iron monoboride (FeB) (P-6m2, #187); r2SCAN; volume 8.0 Å³/atom; vs observed: FeB (Pnma): volume = 8.23 Å³/atom (300 K, diffraction)